{"formula": "Ca1 H6 Ir1 Na1", "sg": "F-43m, cubic", "case": "neutral V_Ir defect, cell size N_atoms = 72", "xc": "r²SCAN+D3(BJ)-ATM", "remark": "doubtful: the moment doesn't fit the electron count, so bands are partly filled on this k-mesh", "M_tot per cell [μ_B]": 0.852, "largest on-site spin moment [μ_B]": 0.031}
{"formula": "As1 Ga1 In4 P4", "sg": "Imm2, orthorhombic", "xc": "TASK", "harmonic mean of the directional hole effective masses [m₀]": 0.212}
{"formula": "Cr2 K1 Li2 Na1 Se8 Ti2", "sg": "C2/m, monoclinic", "xc": "hybrid DFT (HSE06)", "remark": "doubtful", "computed Eg [eV]": 1.12}
{"formula": "CoPtCu2", "sg": "I-4m2", "case": "(100) surface, 5.5 Å film", "xc": "DFT (r2SCAN)", "magnetic moment [μB per atom]": 0.58}
{"formula": "silver gallium selenide (AgGaSe2)", "sg": "P-4m2, tetragonal", "xc": "DFT (r2SCAN)", "atomic volume [A^3/atom]": 24.8, "experiment": "AgGaSe2 (I-42d): volume = 24.42 Å³/atom (diffraction)"}
{"formula": "Y3GaO", "sg": "Cmcm", "case": "Al substituting for Ga, 1 in 6", "xc": "r²SCAN-L", "DOS within ~0.4 eV of EF [states/eV per atom]": 0.721}
{"formula": "ε-InSe", "sg": "P-6m2", "case": "Rh substituting for Se (site 1 of 2), 1 in 16", "xc": "r²SCAN+rVV10", "remark": "doubtful: the moment doesn't fit the electron count, so bands are partly filled on this k-mesh", "M_tot per cell [μ_B]": 0.556, "largest on-site spin moment [μ_B]": 0.044}
{"formula": "Mn1 Se4 Y2", "sg": "I41/amd, tetragonal", "case": "Ga_Mn defect, 1/4 substitution", "xc": "mBEEF", "remark": "doubtful: it includes the strain energy of another functional's geometry", "substitution energy [eV]": 1.28}
{"formula": "N2 Sc1 Zr1", "sg": "R-3m, rhombohedral", "case": "(11-20) surface plane, film thickness 8.0 Å", "xc": "HSE12s", "work function Φ [eV]": 2.25}
{"formula": "Al6 Nb1 Rh3 W2", "sg": "Cmmm, orthorhombic", "xc": "DFT (PBEsol)", "atomic volume [A^3/atom]": 14.4}
{"formula": "C1 Ga2 Mo2", "sg": "P63/mmc, hexagonal", "case": "Sn_Ga defect, 1/16 substitution", "xc": "hybrid DFT (HSE06)", "DOS within ~0.4 eV of EF [states/eV per atom]": 0.292}
{"formula": "Ti2NbTa2C5", "sg": "R-3m", "case": "Hf substituting for Ti, 1 in 8", "xc": "DFT (PBEsol)", "substitution energy [eV]": 0.05}
{"formula": "Al5 Pt4 Rh1", "sg": "P4/m, tetragonal", "case": "neutral V_Al defect (8-fold site), cell size N_atoms = 30", "xc": "DFT (r2SCAN)", "DOS within ~0.4 eV of EF [states/eV per atom]": 0.399}
{"formula": "Ni1 Rh2 Ru7", "sg": "P3m1, trigonal", "case": "Pt_Rh defect (next to 6 Rh and 6 Ru), 25% Pt-doped", "xc": "DFT (PBEsol)", "DOS within ~0.4 eV of EF [states/eV per atom]": 1.031}
{"formula": "Ca1 Ge2 Rh2 Sr1", "sg": "P4mm, tetragonal", "xc": "vdW-DF3-opt1", "incompressibility [GPa]": 63}
{"formula": "ScPtAg", "sg": "P4/nmm", "case": "(100) surface, 8.7 Å film", "xc": "PET-MAD-S 1.6 (machine-learned potential)", "E_surf [J/m2]": 1.65}
{"formula": "AlB2-type VB2", "sg": "P6/mmm", "case": "Co substituting for V, 25% Co", "xc": "WC", "DOS within ~0.4 eV of EF [states/eV per atom]": 0.477}
{"formula": "Al4 Ge2 La3", "sg": "C2/m, monoclinic", "case": "Bi_Ge defect, 1/6 substitution", "xc": "DFT (PBEsol)", "DOS within ~0.4 eV of EF [states/eV per atom]": 0.380}
{"formula": "H6 Na4 Ru1", "sg": "R-3c, rhombohedral", "case": "Re_Ru defect, 1/4 substitution", "xc": "PET-OMat-S (machine-learned potential)", "substitution energy [eV]": 1.79}
{"formula": "delta-Al3Ni2", "case": "Pd_Al defect (6-fold site), 1/18 substitution", "xc": "mBEEF", "remark": "doubtful: it includes the strain energy of another functional's geometry", "substitution energy [eV]": 1.50}
{"formula": "As1 Ba1 P1 Ru2", "sg": "I4mm, tetragonal", "case": "neutral V_As defect, supercell size: 25 atoms, reference: pure elements", "xc": "MACE-MPA-0 (machine-learned potential)", "defect formation enthalpy ΔHf [eV]": 3.71}
{"formula": "9R-barium ruthenate", "sg": "R-3m, rhombohedral", "case": "S_O defect (site 2 of 2), 1/18 substitution", "xc": "hybrid DFT (HSE06)", "DOS within ~0.4 eV of EF [states/eV per atom]": 0.184}
{"formula": "B2 Nb3", "sg": "P4/mbm, tetragonal", "case": "Au_Nb defect (6-fold site), 1/18 substitution", "xc": "DFT (r2SCAN)", "lattice constant a [Å]": 6.197, "c-axis length [Å]": 3.319, "⟨d⟩ from the doped site to its 6 NNs [Å]": 2.563, "change in average atomic volume [%]": 0.465}
{"formula": "La2 Sn2 Sr1", "sg": "P4/mbm, tetragonal", "case": "In_Sn defect, 1/12 substitution", "xc": "r²SCAN+rVV10", "substitution energy [eV]": 0.85}
{"formula": "Nb1 Si6 W2", "sg": "I4/mmm, tetragonal", "xc": "TM", "remark": "doubtful: it includes the strain energy of another functional's geometry", "formation enthalpy [eV per atom]": -0.58}
{"formula": "Al1 Ga1 Ni1 Ru1", "sg": "Pmmm, orthorhombic", "case": "neutral Ru_Ni defect, cell size N_atoms = 32", "xc": "hybrid DFT (HSE06)", "DOS within ~0.4 eV of EF [states/eV per atom]": 0.162}
{"formula": "3R-copper indium oxide", "case": "Pt_In defect, 1/7 substitution", "xc": "hybrid DFT (HSE06)", "remark": "doubtful: it includes the strain energy of another functional's geometry", "substitution energy [eV]": 4.57}
{"formula": "Pd2NiSb6", "sg": "P-31m", "xc": "hybrid DFT (HSE06)", "DOS within ~0.2 eV of EF [states/eV per atom]": 0.303}
{"formula": "Cu2 Mg1 Pd1 Sc4", "sg": "R-3m, rhombohedral", "case": "(11-20) surface plane, film thickness 9.3 Å", "xc": "HSE12s", "remark": "doubtful: it includes the strain energy of another functional's geometry", "E_surf [J/m2]": 1.22}
{"formula": "Ag2 Cd1 S2 Se2 Si1", "sg": "Fmm2, orthorhombic", "case": "(110) surface plane, film thickness 8.5 Å", "xc": "DFT (r2SCAN)", "electron affinity [eV]": 5.26}
{"formula": "Pd13 Sn2", "sg": "P-1, triclinic", "xc": "DFT (PBEsol)", "remark": "without LO-TO splitting", "ω_max(Γ) [cm^-1]": 212}
{"formula": "Ge2 H3 Si10", "case": "2D slab, F substitution at the outermost H sites", "xc": "sX-LDA", "computed Eg [eV]": 0.81}